{"formula": "sodium rubidium potassium antimonide NaRbKSb", "sg": "F-43m", "xc": "hybrid DFT (HSE06)", "volume [Å³ per atom]": 38.7}
{"formula": "rock-salt GaN", "xc": "PBEsol+D3(BJ)", "volume [Å³ per atom]": 9.2, "measured": "GaN (P63mc): volume 11.52 Å³/atom (diffraction)"}